DFT results

vdW-DF3-opt2 predicts that Sc2ZrPdCu2Al3 in Amm2 has a calculated VBM–CBM gap of 0.00 eV.
Measurements on Cd0.25Zn0.75S (alloy, P63mc) find a band gap of 3.2 eV (film, optical absorption). HISS+SOC predicts that Zn3CdS4 in Amm2 has a calculated VBM–CBM gap of 3.49 eV.
HISS predicts that CuAl2-type In2Cu (applied [001]–[100] shear of +3%) has a calculated VBM–CBM gap of 0.00 eV.
r2SCAN0 predicts that Ag2B2SeTe3 in C2 (+3% equibiaxial strain in (001)) has a calculated VBM–CBM gap of 2.61 eV.
HISS gives In5Al2P4As3 in R3m (+2.4% equibiaxial strain in (0001)) a calculated VBM–CBM gap of 1.65 eV.
HSE12+SOC gives anti-Ruddlesden-Popper Ba4Bi2O a calculated VBM–CBM gap of 0.69 eV.
DD-PBE0 gives Li2InGaTe4 in I-4 a calculated VBM–CBM gap of 2.49 eV.
HSE06 gives AgGaGeO4 in I-4 a calculated VBM–CBM gap of 2.92 eV.
PBEsol gives Zr2SiGeO8 in I-4m2 a calculated VBM–CBM gap of 4.69 eV.
In the lab, AgGaSe2 (I-42d) shows a band gap of 1.83 eV. r2SCAN gives chalcopyrite silver gallium diselenide in I-42d a calculated VBM–CBM gap of 0.80 eV.
OFR2 gives BiAlO3 in P4mm a calculated VBM–CBM gap of 1.94 eV.
HSE06 gives Ga3BN3As in P3m1 a calculated VBM–CBM gap of 0.34 eV.
HISS predicts that Ba2Mg3In in R-3m has a calculated VBM–CBM gap of 0.00 eV.
OFR2 predicts that Hf4AuGeN2 in P-6m2 has a calculated VBM–CBM gap of 0.00 eV.
PBEsol+D3 gives Ba2ZnTe2F2 in P-4m2 a calculated VBM–CBM gap of 1.65 eV.
As measured, Al2SiO5 (Pnma) has a band gap of 9.1 eV (single crystal, XPS valence edge plus core-level electron energy loss onset). MN15-L predicts that Al2SiO5 in Cmcm has a calculated VBM–CBM gap of 6.62 eV.
r2SCAN+D3(BJ)-ATM predicts that KCd2InTeSe3 in Cm has a calculated VBM–CBM gap of 1.19 eV.
LAK predicts that Ir3CuAl4 in P4/mmm (same cell size and shape as Co3CuAl4) has a calculated VBM–CBM gap of 0.00 eV.
DD-RSH-CAM predicts that NaLi3Sr2Te4 in Cm has a calculated VBM–CBM gap of 3.85 eV.
GAM gives KNO2 (potassium nitrite) in Imm2 a calculated VBM–CBM gap of 2.57 eV.
GW (G₀W₀@HSE06) gives rhombohedral KNbO3 in R3m a calculated VBM–CBM gap of 4.14 eV.
HSE12 gives Rb2Ag2ThO4 in C2/m a calculated VBM–CBM gap of 3.82 eV.
HSE06 predicts that AgCu2VSe4 in P-42m has a calculated VBM–CBM gap of 1.65 eV.
evGW0@r2SCAN predicts that Mg2Hg4SeS5 in Cm has a calculated VBM–CBM gap of 1.61 eV.